{"formula": "Co3Al3Si", "sg": "R-3m, No. 166", "xc": "PET-OMat-S (machine-learned potential)", "G_VRH [GPa]": 86.22, "modulus of elasticity (Hill average) [GPa]": 219.2, "elastic modulus C11 [GPa]": 299.7, "elastic modulus C12 [GPa]": 111.8, "elastic modulus C13 [GPa]": 79.78, "elastic modulus C33 [GPa]": 296.2}
{"formula": "BaBi2", "sg": "P2_1/m, No. 11", "xc": "MACE-MPA-0 (machine-learned potential)", "G_VRH [GPa]": 15.79, "modulus of elasticity (Hill average) [GPa]": 40.46, "ν_VRH": 0.281, "polycrystalline longitudinal sound velocity [km s⁻¹]": 2.553, "aggregate shear-wave velocity V_S [km s⁻¹]": 1.409, "θ_D from elastic constants [K]": 138.3}
{"formula": "MnIn", "sg": "P4/mmm, No. 123", "xc": "MACE-MPA-0 (machine-learned potential)", "G_VRH [GPa]": 34.67, "modulus of elasticity (Hill average) [GPa]": 88.91, "elastic modulus C11 [GPa]": 103.4, "elastic modulus C12 [GPa]": 48.98, "elastic modulus C13 [GPa]": 54.93, "elastic modulus C33 [GPa]": 88.63}
{"formula": "RbLi2YCl6", "sg": "R-3", "xc": "SevenNet-l3i5 (machine-learned potential)", "G_VRH [GPa]": 7.03, "modulus of elasticity (Hill average) [GPa]": 18.09, "elastic modulus C11 [GPa]": 31.63, "elastic modulus C12 [GPa]": 11.44, "elastic modulus C13 [GPa]": 6.84, "elastic modulus C33 [GPa]": 18.95}
{"formula": "Sc5Co4Ga", "sg": "P4/mmm, No. 123", "xc": "SevenNet-l3i5 (machine-learned potential)", "G_VRH [GPa]": 26.00, "modulus of elasticity (Hill average) [GPa]": 71.98, "elastic modulus C11 [GPa]": 158.7, "elastic modulus C12 [GPa]": 81.36, "elastic modulus C13 [GPa]": 82.22, "elastic modulus C33 [GPa]": 129.1}
{"formula": "PtAuIn3", "sg": "P2/m, No. 10", "xc": "MACE-MPA-0 (machine-learned potential)", "G_VRH [GPa]": 19.82, "modulus of elasticity (Hill average) [GPa]": 54.60, "ν_VRH": 0.377, "polycrystalline longitudinal sound velocity [km s⁻¹]": 3.000, "aggregate shear-wave velocity V_S [km s⁻¹]": 1.331, "θ_D from elastic constants [K]": 159.9}
{"formula": "LiI (lithium iodide)", "sg": "P6_3/mmc, No. 194", "xc": "PET-OMAD-S+D3(BJ) (machine-learned potential)", "G_VRH [GPa]": 16.49, "modulus of elasticity (Hill average) [GPa]": 40.58, "ν_VRH": 0.230, "polycrystalline longitudinal sound velocity [km s⁻¹]": 3.169, "aggregate shear-wave velocity V_S [km s⁻¹]": 1.876, "θ_D from elastic constants [K]": 215.3, "experiment": "LiI (Fm-3m): longitudinal speed of sound = 2.846 km/s (isotropic speed), transverse speed of sound = 1.608 km/s (isotropic speed); LiI (NaCl structure, Fm-3m): Young's modulus = 27.45 GPa (polycrystal, 298 K, Voigt-Reuss-Hill average of single-crystal constants, from single-crystal elastic constants); LiI (rock salt, Fm-3m): shear modulus = 10.89 GPa (single crystal, 295 K, Hill average of single-crystal constants, ultrasonic pulse), Poisson's ratio = 0.261 (single crystal, 295 K, Hill average of single-crystal constants, ultrasonic pulse), Debye temperature = 179.8 K (single crystal, 295 K, from elastic constants, from Hill average velocities, ultrasonic pulse)"}
{"formula": "SrAg3", "sg": "P63/mmc", "xc": "MACE-MPA-0 (machine-learned potential)", "G_VRH [GPa]": 12.50, "modulus of elasticity (Hill average) [GPa]": 32.90, "structural energy difference relative to the R-3m form [meV per atom]": -12.07, "ν_VRH": 0.317, "polycrystalline longitudinal sound velocity [km s⁻¹]": 2.632, "aggregate shear-wave velocity V_S [km s⁻¹]": 1.364}
{"formula": "Sr3SnSe", "sg": "Pm-3m, No. 221", "xc": "PET-OMat-S (machine-learned potential)", "G_VRH [GPa]": 14.57, "modulus of elasticity (Hill average) [GPa]": 36.83, "elastic modulus C11 [GPa]": 67.40, "elastic modulus C12 [GPa]": 5.26, "elastic modulus C44 [GPa]": 8.30, "ν_VRH": 0.264}
{"formula": "SrRh2SiGe", "sg": "P4/nmm, No. 129", "xc": "HSE06", "G_VRH [GPa]": 43.78, "modulus of elasticity (Hill average) [GPa]": 117.7, "structural energy difference relative to the Cm form [meV per atom]": 97.51, "ν_VRH": 0.344, "polycrystalline longitudinal sound velocity [km s⁻¹]": 5.020, "aggregate shear-wave velocity V_S [km s⁻¹]": 2.445}
{"formula": "VSnPtTe6", "sg": "Cm, No. 8", "xc": "MACE-MPA-0 (machine-learned potential)", "G_VRH [GPa]": 11.87, "modulus of elasticity (Hill average) [GPa]": 32.18, "ν_VRH": 0.356, "polycrystalline longitudinal sound velocity [km s⁻¹]": 2.683, "aggregate shear-wave velocity V_S [km s⁻¹]": 1.270, "θ_D from elastic constants [K]": 139.5}
{"formula": "InGa2AlSb4", "sg": "P-42m, No. 111", "xc": "HSE06", "remark": "doubtful: the result may have an error that comes from the set-up or the analysis", "G_VRH [GPa]": 31.40, "modulus of elasticity (Hill average) [GPa]": 78.71, "elastic modulus C11 [GPa]": 78.11, "elastic modulus C12 [GPa]": 33.99, "elastic modulus C13 [GPa]": 41.25, "elastic modulus C33 [GPa]": 93.20}
{"formula": "MoCu5", "sg": "P-62m, No. 189", "xc": "SevenNet-l3i5 (machine-learned potential)", "G_VRH [GPa]": 41.63, "modulus of elasticity (Hill average) [GPa]": 115.4, "elastic modulus C11 [GPa]": 233.2, "elastic modulus C12 [GPa]": 159.0, "elastic modulus C13 [GPa]": 119.9, "elastic modulus C33 [GPa]": 254.5}
{"formula": "Ba2TiSnS6", "sg": "P4mm, No. 99", "xc": "SevenNet-0 (machine-learned potential)", "remark": "doubtful: it relaxed to a cell whose proportions differ from the given one's by over 8%", "G_VRH [GPa]": 14.39, "modulus of elasticity (Hill average) [GPa]": 38.34, "elastic modulus C11 [GPa]": 77.92, "elastic modulus C12 [GPa]": 33.35, "elastic modulus C13 [GPa]": 24.86, "elastic modulus C33 [GPa]": 41.58}
{"formula": "FePt4Co4", "sg": "I4/mmm, No. 139", "xc": "PET-OMat-S (machine-learned potential)", "G_VRH [GPa]": 87.26, "modulus of elasticity (Hill average) [GPa]": 212.2, "elastic modulus C11 [GPa]": 256.8, "elastic modulus C12 [GPa]": 21.74, "elastic modulus C13 [GPa]": 91.96, "elastic modulus C33 [GPa]": 194.9}
{"formula": "In8Sn3", "sg": "C2/m, No. 12", "xc": "PET-OMAD-S (machine-learned potential)", "G_VRH [GPa]": 5.32, "modulus of elasticity (Hill average) [GPa]": 15.33, "ν_VRH": 0.441, "polycrystalline longitudinal sound velocity [km s⁻¹]": 2.599, "aggregate shear-wave velocity V_S [km s⁻¹]": 0.846, "θ_D from elastic constants [K]": 96.92}
{"formula": "Co2AgCu2", "sg": "I4mm, No. 107", "xc": "EAM (force field)", "G_VRH [GPa]": 40.19, "modulus of elasticity (Hill average) [GPa]": 109.3, "elastic modulus C11 [GPa]": 189.2, "elastic modulus C12 [GPa]": 73.56, "elastic modulus C13 [GPa]": 120.3, "elastic modulus C33 [GPa]": 163.1}
{"formula": "RbNa5As2", "sg": "Immm, No. 71", "xc": "MACE-MPA-0 (machine-learned potential)", "G_VRH [GPa]": 7.79, "modulus of elasticity (Hill average) [GPa]": 20.23, "ν_VRH": 0.299, "polycrystalline longitudinal sound velocity [km s⁻¹]": 3.478, "aggregate shear-wave velocity V_S [km s⁻¹]": 1.863, "θ_D from elastic constants [K]": 194.3}
{"formula": "MoPt5", "sg": "P-62m, No. 189", "xc": "EAM (force field)", "G_VRH [GPa]": 49.58, "modulus of elasticity (Hill average) [GPa]": 139.2, "elastic modulus C11 [GPa]": 343.1, "elastic modulus C12 [GPa]": 228.0, "elastic modulus C13 [GPa]": 175.9, "elastic modulus C33 [GPa]": 328.1}
{"formula": "Mg3CdHgSeTe4", "sg": "Cm", "xc": "r2SCAN", "G_VRH [GPa]": 13.96, "modulus of elasticity (Hill average) [GPa]": 37.49, "ν_VRH": 0.343, "polycrystalline longitudinal sound velocity [km s⁻¹]": 3.447, "aggregate shear-wave velocity V_S [km s⁻¹]": 1.686}
{"formula": "KBiZr2O6", "sg": "R3, No. 146", "xc": "PBEsol", "G_VRH [GPa]": 63.68, "modulus of elasticity (Hill average) [GPa]": 160.6, "elastic modulus C11 [GPa]": 220.6, "elastic modulus C12 [GPa]": 92.65, "elastic modulus C13 [GPa]": 59.47}
{"formula": "CoCrRhSe4", "sg": "Cm", "xc": "PET-OMat-S (machine-learned potential)", "G_VRH [GPa]": 37.22, "modulus of elasticity (Hill average) [GPa]": 96.24, "ν_VRH": 0.293, "polycrystalline longitudinal sound velocity [km s⁻¹]": 4.230, "aggregate shear-wave velocity V_S [km s⁻¹]": 2.289, "θ_D from elastic constants [K]": 291.9}
{"formula": "rutile (titanium(IV) oxide)", "xc": "r2SCAN", "G_VRH [GPa]": 118.8, "modulus of elasticity (Hill average) [GPa]": 304.9, "elastic modulus C11 [GPa]": 290.3, "elastic modulus C12 [GPa]": 199.5, "elastic modulus C13 [GPa]": 164.5, "experiment": "shear modulus = 108.1 GPa (rutile, isotropic polycrystalline average), Young's modulus = 283 GPa (rutile, ceramic), C11 = 271.43 GPa (rutile, single crystal, 298 K), C12 = 176 GPa (rutile, single crystal, 293 K), C13 = 149.6 GPa (rutile, single crystal, 298 K, adiabatic)"}
{"formula": "PtCuNi", "sg": "P3m1, No. 156", "xc": "EAM (force field)", "G_VRH [GPa]": 43.08, "modulus of elasticity (Hill average) [GPa]": 117.7, "elastic modulus C11 [GPa]": 218.2, "elastic modulus C12 [GPa]": 137.6, "elastic modulus C13 [GPa]": 98.70, "elastic modulus C33 [GPa]": 220.0}
{"formula": "LiNbO3-type zinc metatitanate", "xc": "PBEsol", "G_VRH [GPa]": 74.17, "modulus of elasticity (Hill average) [GPa]": 197.1, "elastic modulus C11 [GPa]": 328.9, "elastic modulus C12 [GPa]": 169.8, "elastic modulus C13 [GPa]": 124.3}
{"formula": "Ba2AuO2I", "sg": "R-3m, No. 166", "xc": "LDA", "G_VRH [GPa]": 14.97, "modulus of elasticity (Hill average) [GPa]": 40.93, "elastic modulus C11 [GPa]": 78.64, "elastic modulus C12 [GPa]": 46.49, "elastic modulus C13 [GPa]": 35.36}
{"formula": "NiTiO3 (nickel titanium trioxide)", "sg": "R32, No. 155", "case": "88% unlike-species pairs, R32 ordering", "xc": "rigid-ion Morse (force field)", "remark": "not the ground state", "G_VRH [GPa]": 97.00, "modulus of elasticity (Hill average) [GPa]": 250.4, "frequency of the highest optical mode at Γ in the computed cell [cm⁻¹]": 806.5, "relative energy taking the R-3 atomic ordering with 25% unlike-species pairs as zero [meV per atom]": -13.46, "ν_VRH": 0.291, "polycrystalline longitudinal sound velocity [km s⁻¹]": 8.095}
{"formula": "Nb2SeS", "sg": "Fmm2", "xc": "SevenNet-l3i5 (machine-learned potential)", "G_VRH [GPa]": 46.10, "modulus of elasticity (Hill average) [GPa]": 124.8, "frequency of the highest optical mode at Γ in the computed cell [cm⁻¹]": 275.9, "relative energy taking the Pmm2 atomic ordering with 25% unlike-species pairs as zero [meV per atom]": 9.238, "ν_VRH": 0.354, "polycrystalline longitudinal sound velocity [km s⁻¹]": 5.348}
{"formula": "HfCr2C2", "sg": "R-3m, No. 166", "xc": "MACE-MPA-0 (machine-learned potential)", "G_VRH [GPa]": 99.71, "modulus of elasticity (Hill average) [GPa]": 256.9, "elastic modulus C11 [GPa]": 387.6, "elastic modulus C12 [GPa]": 103.8, "elastic modulus C13 [GPa]": 117.3, "elastic modulus C33 [GPa]": 365.5}
{"formula": "Ni3Cu3Ga2", "sg": "Pmmm", "xc": "HSE06", "G_VRH [GPa]": 68.90, "modulus of elasticity (Hill average) [GPa]": 180.7, "ν_VRH": 0.311, "polycrystalline longitudinal sound velocity [km s⁻¹]": 5.296, "aggregate shear-wave velocity V_S [km s⁻¹]": 2.773, "θ_D from elastic constants [K]": 406.5}
{"formula": "Sn6Se5Te", "sg": "P-3m1", "xc": "PET-OMAD-S (machine-learned potential)", "G_VRH [GPa]": 23.08, "modulus of elasticity (Hill average) [GPa]": 60.12, "elastic modulus C11 [GPa]": 80.20, "elastic modulus C12 [GPa]": 27.21, "elastic modulus C13 [GPa]": 43.62, "elastic modulus C33 [GPa]": 66.97}
{"formula": "Pt3Au8", "sg": "C2/m, No. 12", "xc": "SevenNet-0 (machine-learned potential)", "G_VRH [GPa]": 18.65, "modulus of elasticity (Hill average) [GPa]": 53.93, "ν_VRH": 0.446, "polycrystalline longitudinal sound velocity [km s⁻¹]": 3.179, "aggregate shear-wave velocity V_S [km s⁻¹]": 0.997, "θ_D from elastic constants [K]": 130.5}